Simulation summary

We ran isotropic Eliashberg theory in PBEsol on ThSnPo [I4/mmm] and found that its superconducting temperature by isotropic Eliashberg theory is 0.0 K.
When LaIrP [I4₁md, No. 109] is calculated with phonons alone in r2SCAN, at 300 K, the mean free path of electrons at 300 K in r2SCAN is 2.1 nm.
We ran DFT (r2SCAN) on ZnAlAsTe [R3m, No. 160] and found that its magnetic moment is 0.00 μB per atom.
We ran r2SCAN+rVV10 on Sc₂Re₂C₃ [C2/m, No. 12] and found that its spin polarisation of the current, negative for the minority spin is 0.0 %, its root-mean-square Fermi velocity is 3.94 10⁵ m/s, its lowest plasma frequency of any direction is 2.68 eV, its resistivity times mean free path is 18.8 10⁻¹⁶ Ω m², its resistivity times mean free path, along the best axis is 14.3 10⁻¹⁶ Ω m² and its resistivity times mean free path, along the worst axis is 25.8 10⁻¹⁶ Ω m².
When ordered Na₀.₅Li₀.₅BF₄ [Pmma, No. 51] (window: 50 260) is calculated with DFT (r2SCAN), the highest vibration at Γ, without the longitudinal shift is 1167 cm⁻¹.
When AgAlPo₂ [I4̄2d, No. 122] is calculated with hybrid DFT (HSE06), the calculated least direct gap is 0.58 eV and the density is 6.74 g/cm³.
We ran DFT (r2SCAN) on half-Heusler LiInGe and found that its plasmonic quality −ε1/ε2 at 300 nm is 0.57, its reflectance at 300 nm is 65 %, its transmittance of daylight through a film 10 nm thick is 24 % and its contrast of the reflectance between polarisations at 300 nm is 0 points.
When Sc(CN₂)F [C2/c, No. 15] is calculated with HSE06, of the electrons alone, at long wavelengths, the birefringence is 0.638 and the refractive index is 1.820.
When Na₂CrSe₂ [Ibam, No. 72] is calculated with r2SCAN+rVV10, the density is 3.59 g/cm³, the energy above competing phases is 123 meV/atom and the cohesive energy is 3.25 eV/atom.
When LiAcBi₂Te [P4/nmm, No. 129] (wavelength: 633, thickness: 10) is calculated with DFT (r2SCAN), the least plasma energy over polarisations is 1.46 eV, the reflectance at 633 nm is 54 %, the plasmonic quality −ε1/ε2 at 633 nm is 0.32, the lightness L* is 78, the redness a* is -7 and the yellowness b* is 22.
We ran r2SCAN+rVV10 on SrMg₅As₄ [P3̄m1, No. 164] and found that its formation energy is -0.95 eV per atom.
As measured, BiPS4 (Ibca) has a volume of 24.13 Å³/atom (diffraction). We ran r2SCAN+D4 on BiPS₄ [P1̄, No. 2] and found that its volume is 24.7 Å³ per atom.